Calculated properties

Crystal  Symmetry  Case  Theory  Remark  Result  lab value
SrLa2Ag2Al7  C2/m, No. 12  Cd substituting for Ag, 1 in every 6 substituted  DFT (PBEsol)  -  electronic DOS in a window of about ±0.4 eV centered on the Fermi energy 0.424 states/eV per atom  -
LuH3 (lutetium trihydride)  P-3c1, No. 165  Ca substituting for Lu, 1 in every 6 substituted  hybrid DFT (HSE06)  -  calculated gap between the highest occupied and lowest unoccupied levels 0.000 eV  -
Gd2Ni8SiGe  Immm, No. 71  -  DFT (r2SCAN)  -  mean atomic volume 13.6 Å³ per atom  -
Zr2PtPdAl2  P-6m2  Ag substituting for Pd, 1 in 6  DFT (r2SCAN)  doubtful: the cells may differ in a second way, such as a distortion that only some of them made, so their differences needn't come from the stated change  electronic DOS in a window of about ±0.4 eV centered on the Fermi energy 0.636 states/eV per atom  -
CsPbCl2Br  P4/mbm, No. 127  -  r2SCAN+D3(BJ)  -  calculated minimum direct energy gap 2.409 eV  CsPbCl2Br (alloy, Pnma): band gap 2.88 eV
Mg2Cd2SeTe3  R3m  -  HISS  -  calculated largest Eg near the Fermi energy 1.882 eV; calculated gap between the highest occupied and lowest unoccupied levels 1.882 eV  -
Rh3AuZn4  Pmmm, No. 47  Ni substituting for Au, 1 in every 4 substituted  MACE-MPA-0 (machine-learned potential)  -  energy of substitution 0.08 eV  -
Ag2HgGeSe4  I-42m, No. 121  -  DFT (PBEsol)  -  B0 56 GPa  -
BaLaAl2Ge2  P-3m1  (11-20) surface, 8.6 Å film  DFT (r2SCAN)  -  work function φ 3.58 eV  -
RuFeP4 (110)  P2/m, No. 10  4.9 Å thick film  DFT (r2SCAN)  -  calculated E_gap 0.00 eV  -
In2Ga3PSb4  Cm, No. 8  neutral Ga vacancy defect (next to 3 P and 1 Sb), relative to the pure elements, supercell of 30 atoms  PET-OMat-S+D3(BJ) (machine-learned potential)  -  formation energy E_f 2.24 eV  -
Pb2Ta15O32  R-3, No. 148  -  vdW-DF3-opt2  -  electronic DOS in a window of about ±0.4 eV centered on the Fermi energy 0.184 states/eV per atom  -
wolframite-type gallium tantalate (001)  -  12.4 Å thick film  hybrid DFT (HSE06)  -  ionization energy 7.95 eV  -
Ti2NiPd5  I4/mmm  -  EAM (force field)  -  polycrystalline transverse sound velocity 2.013 km s⁻¹; Debye temperature (elastic) 272.4 K  -
Y2Ni2O7  Fd-3m  P substituting for O (next to 2 Ni), 1 in 28  r2SCAN+rVV10  -  total magnetization of the cell 5 μB; maximum spin magnetic moment on a single atom 0.878 μB  -
Y3Rh  Pnma  (100) surface, 7.1 Å film  DFT (r2SCAN)  -  work function φ 3.06 eV  -